DFT (PBEsol) gives monoclinic Sn7Si (Cm) (under biaxial strain of +0.75% in the (001) plane) a cell length a of 16.89 Å, a b lattice parameter of 4.546 Å, a unit-cell parameter c of 7.799 Å, a theoretical density of 5.399 g/cm³, a mean NN distance of 2.725 Å and a shortest Si–neighbor distance in the first coordination shell of 2.644 Å.
DFT-LDA predicts that orthorhombic Al2B2N3P (Pmm2) (under an applied pressure of 2 GPa) has a calculated bandgap of 1.32 eV.
DFT-LDA predicts that In2Al4As4BiP (P3m1) has an electronic DOS in a window of about ±0.4 eV centered on the Fermi energy of 0.155 states/eV per atom.
PBE+U predicts that orthorhombic Bi3Co2O7 (Cmc2_1) has a V/N of 13.6 Å3/atom.
DFT (PBEsol) predicts that orthorhombic Ni5CoFe2 (Pmmm) (under biaxial strain of -0.8% in the (100) plane) has a net spin moment of 1.29 μ_B/atom.
DFT (PBEsol) predicts that trigonal AlB2PAs2 (P3m1) has a hole effective mass mh* harmonically averaged over directions of 0.309 m0.
When SnO2 (P42/mnm) is measured, the formation enthalpy is -577.6 kJ/mol (298 K). DFT (PBE) gives tetragonal SnO2 (tin(IV) oxide) (P4_2/nmc) an enthalpy of formation of -1.33 eV atom⁻¹.
Measurements on GeS (Pnma) at ambient pressure find a volume of 20.54 Å³/atom (diffraction). MACE-MPA-0 (machine-learned potential) predicts that hexagonal GeS (germanium(II) sulfide) (P6_3mc) (under an applied pressure of 2 GPa) has a V/N of 24.4 Å3/atom.
PBE0@PBE predicts that 4H-germanium carbide (P6_3mc) has a calculated bandgap of 3.61 eV.
r2SCAN meta-GGA predicts that monoclinic Rb2GeS3 (C2/m) (under biaxial strain of +1.5% in the (001) plane) has a calculated minimum vertical band gap of 2.710 eV.
HSE06@PBE predicts that a sheet of SnGeTe2 has a calculated minimum vertical band gap of 1.132 eV.
Experiment gives SrTiO3 (Pm-3m) a volume of 11.91 Å³/atom (diffraction). PBE+U predicts that cubic perovskite strontium titanium trioxide has a V/N of 12.4 Å3/atom.